{"compound": "Cu9YCa2", "space_group": "C2/m", "system": "neutral vacancy on the Ca sublattice, supercell of 36 atoms", "method": "r2SCAN meta-GGA", "mean outward shift of the defect site's first shell of neighbours [Å]": -0.037, "largest shift of a host atom [Å]": 0.495}
{"compound": "Pb6AuBa", "space_group": "P4/mmm", "method": "r2SCAN meta-GGA", "volume [Å³/atom]": 34}
{"compound": "Al2La3Mg", "space_group": "P-3m1", "system": "neutral vacancy on the La sublattice (next to 4 Al and 4 Mg), 48-atom supercell, elemental reference states", "method": "PET-OMat-S (machine-learned potential)", "formation energy [eV]": 1.2}
{"compound": "FeIr2Rh", "space_group": "Pmm2", "method": "r2SCAN meta-GGA", "remark": "not the ground state", "theoretical band gap [eV]": 0.0}
{"compound": "ZrIrAs", "space_group": "Imm2", "system": "(100) surface, 8.3 Å film", "method": "DFT (PBEsol)", "work function [eV]": 4.4}
{"compound": "NbAlLu2O7", "space_group": "Cm", "system": "neutral vacancy on the Lu sublattice, supercell of 33 atoms", "method": "DFT (PBEsol)", "largest spin moment on one atom [μB]": 0.613}
{"compound": "Ge5Si", "space_group": "P31m", "system": "In dopant on a Si site, 1/6 substitution", "method": "MACE-MPA-0 (machine-learned potential)", "substitution energy [eV]": 0.6}
{"compound": "Ga2Zn3Sr", "space_group": "P6/mmm", "system": "neutral vacancy on the Sr sublattice, 36-atom supercell, elemental reference states", "method": "vdW-DF3-opt1", "remark": "doubtful: it includes the strain energy of another functional's geometry", "formation energy [eV]": 2.4}
{"compound": "Pb2SSe", "space_group": "P4/nmm", "method": "HSE06 hybrid DFT", "theoretical smallest direct gap [eV]": 0.778, "lab value": "PbS0.5Se0.5 (alloy, Fm-3m): band gap = 0.33 eV (300 K)"}
{"compound": "Zn3CuNb2", "space_group": "P6_3/mmc", "method": "DFT (PBEsol)", "lowest optical phonon at the zone centre (negative if imaginary) [cm⁻¹]": 94.46}
{"compound": "SnSrS2", "space_group": "P2_1/m", "system": "(010) facet, film thickness 4.1 Å", "method": "HSE12s", "remark": "doubtful: it includes the strain energy of another functional's geometry", "surface energy [J/m2]": 0.4}
{"compound": "magnesium bismuthide", "system": "thin (0001)-oriented layer, ≈14 Å thick, Bi → As substitution at the outermost Bi sites", "method": "DFT (PBEsol)", "mean distance to the nearest neighbour [Å]": 2.801, "height between the outermost atoms [Å]": 13.50, "distance from a replaced site to the nearest atom of the rest of the film [Å]": 2.517}
{"compound": "HgRbSbSe3", "space_group": "P2_1/c", "system": "(001) facet, film thickness 8.4 Å", "method": "HSE06 hybrid DFT", "theoretical smallest direct gap [eV]": 2.450}
{"compound": "In4AlAsSb4", "space_group": "Imm2", "system": "(100) surface, 9.0 Å film", "method": "vdW-DF2", "electron affinity [eV]": 4.4}
{"compound": "Mo3CrC4", "space_group": "Imm2", "system": "(100) surface, 7.1 Å film", "method": "r2SCAN meta-GGA", "theoretical band gap [eV]": 0.0}
{"compound": "TiZr2HfN4", "space_group": "P3m1", "method": "DFT (PBEsol)", "density of states within about 0.4 eV of the Fermi level [states/eV per atom]": 0.285}
{"compound": "CoTeO3", "space_group": "Pnma", "method": "r2SCAN+rVV10", "remark": "not the ground state", "theoretical band gap [eV]": 1.4}
{"compound": "L12 Pd3Fe", "system": "(311) facet, film thickness 4.6 Å", "method": "r2SCAN meta-GGA", "work function [eV]": 4.7}
{"compound": "IrRuHfSc", "space_group": "Imm2", "method": "DFT (PBEsol)", "bulk modulus [GPa]": 199}
{"compound": "NbTaLa2O8", "space_group": "C2", "method": "optB88-vdW", "mean electron effective mass [m_e]": 2.77}
{"compound": "orthorhombic lithium thioindate", "system": "neutral vacancy on the S sublattice (site 1 of 2), supercell of 32 atoms", "method": "r2SCAN meta-GGA", "mean outward shift of the defect site's first shell of neighbours [Å]": -0.051, "largest shift of a host atom [Å]": 0.523}
{"compound": "GdP5", "space_group": "P2_1/m", "system": "(001) facet, film thickness 15.5 Å", "method": "TASK", "largest spin moment on one atom [μB]": 6.799}
{"compound": "ScTeI", "space_group": "Pmmn", "system": "2D form, thickness of 2 layers", "method": "HSE06+D3", "remark": "doubtful", "mean electron effective mass [m_e]": 0.46}
{"compound": "Zn5Pt5La2", "space_group": "Pmmm", "system": "Ag dopant on a Pt site (next to 6 Zn), 1/10 substitution", "method": "DFT (PBEsol)", "density of states within about 0.4 eV of the Fermi level [states/eV per atom]": 0.485}